Computed values

HfZr3Al2C2 (P3m1, no. 156), Ge substitutional on C (Ge_C) (next to 6 Zr), site fraction 1/8 by PBEsol -> N(E) within ~0.4 eV of E_F 0.423 states/eV per atom
VMoO5 (P4/n) by LDA -> N(E) within ~0.4 eV of E_F 0.320 states/eV per atom, largest on-site spin moment 0.000 Bohr magnetons [measured: ordered moment 0.41 μB (for V, 2 K, neutron powder diffraction)]
V4Mo3 (R-3m, no. 166), Ti substitutional on vanadium (Ti_V) (site 1 of 2), site fraction 1/16 by r2SCAN -> N(E) within ~0.4 eV of E_F 0.992 states/eV per atom
Sc5Ge3 (P6_3/mcm, no. 193) by SCAN+rVV10 -> N(E) within ~0.4 eV of E_F 0.590 states/eV per atom
FePt5 (C2/m) by PBEsol -> N(E) within ~0.4 eV of E_F 1.031 states/eV per atom, spin polarization near E_F -13.62 %, largest on-site spin moment 3.131 Bohr magnetons
Ta4Nb5 (P-3m1, no. 164), Mn substitutional on Ta (Mn_Ta) (next to 8 Nb), site fraction 1/16 by HSE06 -> N(E) within ~0.4 eV of E_F 1.071 states/eV per atom
Ca3Cu2O4Cl2 (I4/mmm, no. 139) by LDA -> N(E) within ~0.4 eV of E_F 0.147 states/eV per atom
Y2Pt3CuGe4 (P-4m2, no. 115), neutral Y vacancy defect (Vac_Y), calculated in a cell of 30 atoms by PBEsol -> N(E) within ~0.4 eV of E_F 0.466 states/eV per atom
Mn3AlTe6 (P1, no. 1), Sb substitutional on Te (Sb_Te) (next to 5 Mn), site fraction 1/18 by r2SCAN -> N(E) within ~0.4 eV of E_F 0.417 states/eV per atom, spin polarization near E_F 34.78 %, net spin magnetic moment per cell 34.3 Bohr magnetons, largest on-site spin moment 3.907 Bohr magnetons
lanthanum monogermanide (LaGe) (Pnma, no. 62), Ga substitutional on Ge (Ga_Ge), 12.5% Ga doping by PBEsol -> N(E) within ~0.4 eV of E_F 0.816 states/eV per atom
YPdAu4 (R3m), Zn substituting for Au (6-fold site), 1 in 16 by HSEsol -> N(E) within ~0.4 eV of E_F 0.359 states/eV per atom
Nb6MoRu (I4/mmm, no. 139) by r2SCAN+SOC -> N(E) within ~0.4 eV of E_F 0.691 states/eV per atom
Pd3NiSe4 (P42/m) by HSE06 (remark: doubtful: the average over energy may be far from the value at the Fermi level itself, and can even change the other way) -> N(E) within ~0.4 eV of E_F 0.050 states/eV per atom
Cd4SnS3Te2 (Cm, no. 8), neutral Te vacancy defect (Vac_Te) (next to 3 Cd and 3 Sn), calculated in a cell of 30 atoms by LDA -> N(E) within ~0.4 eV of E_F 0.179 states/eV per atom
Ti8Al2CN5 (P-3m1, no. 164), Ga substitutional on Al (Ga_Al), 25% Ga doping by HSE06 -> N(E) within ~0.4 eV of E_F 0.229 states/eV per atom
TiPt5P (P4/mmm, no. 123), neutral Ti-on-P antisite defect (Ti_P), calculated in a cell of 28 atoms by HSE06 -> N(E) within ~0.4 eV of E_F 0.396 states/eV per atom
Ca2LaIn9 (P4/mmm, no. 123), Mg substitutional on Ca (Mg_Ca), site fraction 1/4 by HSE12 -> N(E) within ~0.4 eV of E_F 0.391 states/eV per atom
D022 NbPd3 (I4/mmm, no. 139), Re substitutional on Pd (Re_Pd) (site 1 of 2), site fraction 1/27 by r2SCAN+SOC -> N(E) within ~0.4 eV of E_F 0.525 states/eV per atom
CaRhBi2 (P4/nmm) by AM05 -> N(E) within ~0.4 eV of E_F 0.615 states/eV per atom
ScTiNi2 (P4/mmm, no. 123), Pt substitutional on Ni (Pt_Ni), 12.5% Pt doping by HSE06 -> N(E) within ~0.4 eV of E_F 0.557 states/eV per atom
Ag14GaSn (Amm2, no. 38), neutral Ag vacancy defect (Vac_Ag) (site 5 of 7), calculated in a cell of 32 atoms by vdW-DF-cx -> N(E) within ~0.4 eV of E_F 0.301 states/eV per atom
Ti4O5 (I4/m, no. 87) by HSE12s -> N(E) within ~0.4 eV of E_F 0.252 states/eV per atom
SnInO4 (I-4m2, no. 119), Pb substitutional on Sn (Pb_Sn), site fraction 1/5 by PBEsol -> N(E) within ~0.4 eV of E_F 1.097 states/eV per atom
CrPd9Ag2 (P4/mmm), Li substituting for Pd (site 1 of 4), 1 in 18 by HISS (remark: not the ground state) -> N(E) within ~0.4 eV of E_F 0.345 states/eV per atom, spin polarization near E_F 21.28 %, net spin magnetic moment per cell 4.937 Bohr magnetons, largest on-site spin moment 3.685 Bohr magnetons